Calculated properties

| Crystal | Space group | Case | observed | Theory | Remark | Result |
|---|---|---|---|---|---|---|
| In5Ga3P4As4 | Cm | neutral Ga-on-In antisite (site 2 of 5), 32-atom cell | - | HSE06 | - | calculated largest Eg near the Fermi energy 1.053 eV; calculated occupied-unoccupied gap 1.053 eV |
| Al₃Ga₂In₂N₇ | Cm | - | - | r2SCAN | - | calculated largest Eg near the Fermi energy 1.779 eV; calculated occupied-unoccupied gap 1.779 eV |
| Zr2PtS6 | P-3m1 | neutral Zr-on-Pt antisite, 36-atom cell | - | r2SCAN+D3(BJ) | - | calculated largest Eg near the Fermi energy 0.814 eV; calculated occupied-unoccupied gap 0.814 eV |
| triclinic bismuth orthoniobate | - | - | band gap 3.36 eV (powder, diffuse reflectance) | B3PW91 | - | calculated largest Eg near the Fermi energy 4.303 eV; calculated occupied-unoccupied gap 4.303 eV |
| monoclinic WO3 | P21/c | - | band gap 2.6 eV (bulk) | HSE06 | - | calculated largest Eg near the Fermi energy 2.995 eV; calculated occupied-unoccupied gap 2.995 eV |
| CdMgSeTe | R3m | - | - | HSE06 | - | calculated largest Eg near the Fermi energy 1.811 eV; calculated occupied-unoccupied gap 1.811 eV |
| Zn₃Cd₂Be₂S₇ | Cm | In_Cd (site 2 of 2), substitution level 1/6 | - | r2SCAN+rVV10 | - | calculated largest Eg near the Fermi energy 1.724 eV; calculated occupied-unoccupied gap 0.183 eV |
| Pb₂AlLiO₆ | R3 | - | - | HSE06 | - | calculated largest Eg near the Fermi energy 2.041 eV; calculated occupied-unoccupied gap 2.041 eV |
| MgCuP | F-43m | - | - | HSE06 | - | calculated largest Eg near the Fermi energy 1.588 eV; calculated occupied-unoccupied gap 1.588 eV |
| ZnCdMg₂S₄ | I4̄2m | Ga_Cd, substitution level 1/4 | - | r2SCAN | - | calculated largest Eg near the Fermi energy 2.307 eV; calculated occupied-unoccupied gap 0.000 eV |
| Rb2PuCl6 | P-3m1 | - | - | HSE06 | doubtful | calculated largest Eg near the Fermi energy 2.960 eV |
| Ga₄N₃P | I4̄2m | - | - | PBEsol | - | calculated largest Eg near the Fermi energy 0.698 eV; calculated occupied-unoccupied gap 0.698 eV |